Calculated properties

tetragonal CsKRb₂Ca₄As₄ (I4mm, No. 107) by DFT-HSE06 → cell volume per atom 35.4 Å³/atom
Zn3Ga5 (R-3m) by BEEF-vdW → cell volume per atom 18.3 Å³/atom
orthorhombic V₃RhPt₄ (Amm2, No. 38) by DFT-r2SCAN → cell volume per atom 14.1 Å³/atom
tetragonal SnO₂ (P4₂/nmc, No. 137) by mBEEF → cell volume per atom 11.4 Å³/atom; vs experiment: SnO2 (P42/mnm): volume = 11.91 Å³/atom (diffraction)
orthorhombic Pb₂CuO₂F₂ (Fmmm, No. 69) by DFT-PBEsol → cell volume per atom 14.9 Å³/atom
monoclinic HgTeSe₂ (C2/m, No. 12) by HSE06+D3 → cell volume per atom 27.9 Å³/atom
K2Na2ZnCd3Bi2Sb2 (Cm) by DFT-PBEsol → cell volume per atom 29.7 Å³/atom
cubic TiAuAl (F4̄3m, No. 216) by DFT-r2SCAN → cell volume per atom 18.6 Å³/atom
monoclinic Ag₃CdHg₂P₃S₁₂ (C2, No. 5) by PET-MAD-S 1.6 (machine-learned potential) → cell volume per atom 24.6 Å³/atom
scheelite-type PrAsO₄ by DFT-r2SCAN → cell volume per atom 12.8 Å³/atom
monoclinic HfSe₃ (P2₁/m, No. 11) by r2SCAN+D3(BJ) → cell volume per atom 23.5 Å³/atom
triclinic Sr₂CrN₃ (P1̄, No. 2) by DFT-r2SCAN → cell volume per atom 15.6 Å³/atom; vs experiment: volume = 15.60 Å³/atom (173 K, diffraction)
monoclinic Ta₁₁NbSe₄₈I₄ (P2, No. 3) by PET-OMat-S (machine-learned potential) → cell volume per atom 29.2 Å³/atom
Hf4SbAs (Cmcm) by DFT-r2SCAN → cell volume per atom 20.4 Å³/atom
Heusler ScCu₂Al by DFT-r2SCAN → cell volume per atom 14.6 Å³/atom
orthorhombic Ti₃Ge (Cmcm, No. 63) by HSE12s → cell volume per atom 15.8 Å³/atom
monoclinic PtSeTe (P2₁/m, No. 11) by DFT-PBEsol → cell volume per atom 22.0 Å³/atom
tetragonal V₆CrFe (P4/mmm, No. 123) by DFT-r2SCAN → cell volume per atom 12.4 Å³/atom
tetragonal Hf₂As (I4/mmm, No. 139) by DFT-PBEsol → cell volume per atom 18.7 Å³/atom
CaPdAs (Amm2) by DFT-PBEsol → cell volume per atom 20.8 Å³/atom
orthorhombic IrCu (Fddd, No. 70) by DFT-PBEsol → cell volume per atom 12.8 Å³/atom
Mg4ZnSn3 (P4/mmm) by DFT-PBEsol → cell volume per atom 21.8 Å³/atom
monoclinic In₃Au₂Sb₃P₂ (C2/m, No. 12) by DFT-r2SCAN → cell volume per atom 23.3 Å³/atom
InAl4PAs4 (Cm) by DFT-PBEsol → cell volume per atom 23.3 Å³/atom
monoclinic NbCr₂SeS₅ (Cm, No. 8) by rev-vdW-DF2 → cell volume per atom 18.1 Å³/atom
Co2NiPtB4 (Cm) by DFT-HSE06 → cell volume per atom 8.4 Å³/atom
tetragonal Ba₂HfS₂Se₂ (I4/mmm, No. 139) by DFT-PBEsol → cell volume per atom 27.8 Å³/atom
W3Ta3Al2 (Pmm2) by DFT-PBEsol → cell volume per atom 16.1 Å³/atom
tetragonal Ta₂V (P4/mmm, No. 123) by MACE-MPA-0 (machine-learned potential) → cell volume per atom 16.6 Å³/atom
Hg2GePbP4 (I-4) by MACE-MPA-0 (machine-learned potential) → cell volume per atom 25.5 Å³/atom
HfTiZrNi4Si4 (Imm2) by DFT-r2SCAN → cell volume per atom 13.6 Å³/atom
lacunar spinel V4GaSe8 (F-43m) by DFT-r2SCAN → cell volume per atom 20.4 Å³/atom; vs experiment: volume = 20.02 Å³/atom (diffraction)